Q: What does DFT (PBE) give for B2 ZrRu (+2.4% equibiaxial strain in (001))?
A: The theoretical energy gap is 0.00 eV.

Task: estimate the HSE06 hybrid DFT result for Ge1 Se3 Sn2 (P-3m1, #164) (+3% equibiaxial strain in (10-10)).
Answer: theoretical energy gap 0.00 eV

Q: What does WC give for Ca2LaCP (P4mm) (+1.5% biaxial strain in the (001) plane)?
A: The theoretical energy gap is 0.00 eV.

Q: What does HSE06@PBE give for Sr2H2ClBr (P4mm) (-0.8% uniaxial strain along [100])?
A: The theoretical energy gap is 5.06 eV.

Task: estimate the r2SCAN+rVV10 result for Bi3 Ge1 In1 Te7 (P3m1, #156).
Answer: theoretical energy gap 0.38 eV

Q: What does HSE06@PBE give for high quartz (SiO2) (-3% equibiaxial strain in (0001))?
A: The theoretical energy gap is 7.42 eV.
When SiO2 (P3221) is measured, the optical gap is 8.5 eV (the onset of absorption, not the exciton's peak, at 80 K, by optical absorption, on a single crystal).

Task: estimate the DFT (PBE) result for Cu2 Ni1 S8 Ti3 (R-3m, #166) (-1.6% equibiaxial strain in (0001)).
Answer: theoretical energy gap 0.00 eV

Q: What does r2SCAN meta-GGA give for GaBP2 (P-4m2)?
A: The theoretical energy gap is 0.66 eV.

Q: What does DFT-LDA give for zinc-blende CdS (F-43m) (-1% biaxial strain in the (001) plane)?
A: The theoretical energy gap is 0.89 eV.
When unstrained CdS (cubic, F-43m) is measured, the band gap is 2.5 eV (298 K).

Q: What does r2SCAN meta-GGA give for Al3 P1 Sb2 (P3m1, #156)?
A: The theoretical energy gap is 0.46 eV.

Task: estimate the HSE06@PBE result for ordered Ga0.125Al0.875N (Pm, #6).
Answer: theoretical energy gap 5.20 eV

Task: estimate the r2SCAN meta-GGA result for ordered GaP0.25As0.75 (I-42m, #121).
Answer: theoretical energy gap 1.28 eV
In experiments on GaP0.25As0.75 (alloy, F-43m), the band gap is 1.72 eV (film, photoluminescence).